Calculated properties

* ordered Si0.5Ge0.3125Sn0.1875 (P3m1, #156), Ga-for-Si substitution (GaSi) (site 5 of 8), substitution level 1/24: HSE06 theoretical widest gap in the density of states around EF 0.231 eV, theoretical ε(lowest unoccupied) − ε(highest occupied) 0.000 eV
* RhNiGe (F-43m, #216): r²SCAN ν_VRH 0.358, longitudinal acoustic velocity (polycrystalline average) 5.373 km/s, polycrystalline transverse sound velocity 2.528 km/s, Debye temperature derived from elastic moduli 348.8 K
* Li3PSO3 (Cm, #8): HSE06 theoretical bandgap 5.74 eV
* SO3 (P2_1/c, #14), Nb-for-S substitution (NbS), substitution level 1/8: SevenNet-0+D3(BJ) (machine-learned potential) substitutional energy -2.59 eV
* LuScCl4Br2 (C2, #5): r2SCAN+D3(BJ) effective mass of electrons 1.73 m_e
* SrGa2O4 (Ama2): HISS theoretical widest gap in the density of states around EF 5.439 eV, theoretical ε(lowest unoccupied) − ε(highest occupied) 5.439 eV; vs expt.: SrGa2O4 (phase not stated): optical gap 4.7 eV (optical absorption)
* Mn5Al8 (R3m, #160), Ge-for-Al substitution (GeAl) (next to 9 Al and 3 Mn), substitution level 1/16: PBEsol electronic density of states near the Fermi level (within about 0.4 eV) 0.659 states/eV per atom, spin polarization ratio near the Fermi energy -12.67 %, total magnetic moment per cell 2.592 μB, largest local spin magnetic moment μ_spin 1.100 μB
* Ti4RhPd (P4/mmm), neutral Rh vacancy, 54-atom cell: mBEEF electronic density of states near the Fermi level (within about 0.4 eV) 0.691 states/eV per atom
* TiTaCo2AlNi3 (Pmm2, #25): PBEsol volume 12.1 Å3/atom
* Zr6Pb2O (P4/mnc), neutral Zr vacancy (site 1 of 2), 36-atom cell: HSE06 electronic density of states near the Fermi level (within about 0.4 eV) 0.572 states/eV per atom
* ordered Mg0.5Hg0.5S (Pna2_1, #33): PET-OMat-S (machine-learned potential) volume 24.9 Å3/atom
* Sr4PtAg (P4/mmm, #123), neutral Sr vacancy (VSr), 24-atom supercell, referenced to the pure elements: r²SCAN (remark: doubtful) formation energy E_f 0.67 eV
* CaAg2S2(11-20) slab (P-3m1, #164), t_film = 6.2 Å: HSE06 theoretical direct gap Eg,dir 1.991 eV
* Sc2Rh5B2Si (P4/mbm, #127): vdW-DF2 electronic density of states near the Fermi level (within about 0.4 eV) 0.289 states/eV per atom
* Ta3V2Mo3 (Immm), (010) surface, 6.7 Å film: PBEsol electronic density of states near the Fermi level (within about 0.2 eV) 0.998 states/eV per atom
* InAu2Bi (Pm, #6), neutral Au interstitial (Au(i)), 24-atom supercell, referenced to the pure elements: HSE06 (remark: doubtful: it includes the strain energy of another functional's geometry) formation energy E_f 0.75 eV
* UAu2Al2(110) slab (Cmme, #67), t_film = 4.3 Å: MS0 (remark: not the ground state) work function Φ 4.12 eV
* Ir4Rh4Ni, slab model of the (110) surface, ~11 Å thick, indexed on the ordered crystal's axes: HSE06 theoretical bandgap 0.00 eV
* MnFe2Co8Ni(010) slab (Cmm2, #35), t_film = 15.7 Å: MEAM (force field) surface energy 2.13 J/m2
* MgSiO3 post-perovskite(110) slab, t_film = 5.2 Å: HISS ionization energy 8.59 eV
* B2 IrAl (Pm-3m, #221), Co-for-Al substitution (CoAl), substitution level 1/16: r²SCAN cell parameter a 2.990 Å, average nearest-neighbor distance at the 8-coordinate dopant site 2.611 Å, relative variation of the volume per atom -0.312 %
* BaZnSi(11-20) slab (P6_3/mmc, #194), t_film = 6.4 Å: HSE06 (remark: doubtful) theoretical direct gap Eg,dir 0.406 eV
* Pt2CuAl6 (Immm, #71), neutral Pt on the Cu site (PtCu), 36-site supercell: r²SCAN mean radial shift ⟨Δr⟩ of the defect's first neighbours (negative if inward) 0.035 Å, maximum change in position of a host atom 0.040 Å
* MgHf2Ni4Al (P-3m1), (11-20) surface, 10.3 Å film: rMS-RPBEl electronic density of states near the Fermi level (within about 0.2 eV) 0.671 states/eV per atom
* ZnAlPS (R3m, #160): r2SCAN+D3(BJ)-ATM volume 19.8 Å3/atom
* NaOsO3 (Pnma), (100) surface, 5.4 Å film: HSEsol+SOC (remark: doubtful) theoretical bandgap 0.24 eV; vs expt.: bulk NaOsO3 (Pnma): band gap 0.1 eV (extrapolated to 0 K, by optical conductivity)
* Ba2HfS2Se2(100) slab (I4/mmm, #139), t_film = 12.3 Å: N12-SX (remark: doubtful: it includes the strain energy of another functional's geometry) surface energy 0.53 J/m2
* CoCuAu4Sn8 (P-1, #2): SevenNet-0 (machine-learned potential) formation energy from the elements -0.15 eV atom⁻¹
* Mg4Ta3MnN8 (R-3m, #166), neutral Mg vacancy (VMg) (site 2 of 2), 32-atom supercell, referenced to the pure elements: r²SCAN formation energy E_f 2.00 eV
* Mg6YAg4 (P-6m2, #187): HISS electronic density of states near the Fermi level (within about 0.4 eV) 0.355 states/eV per atom
* In3Cu2Co2Sb3(11-20) slab (P3m1, #156), t_film = 6.2 Å: r²SCAN electronic density of states near the Fermi level (within about 0.2 eV) 0.440 states/eV per atom
* CaTi2O4-type Fe3O4, Ir-for-Fe substitution (IrFe) (site 1 of 2), substitution level 1/18: r²SCAN (remark: not the ground state; doubtful: the average over energy may be far from the value at the Fermi level itself, and can even change the other way) electronic density of states near the Fermi level (within about 0.4 eV) 0.379 states/eV per atom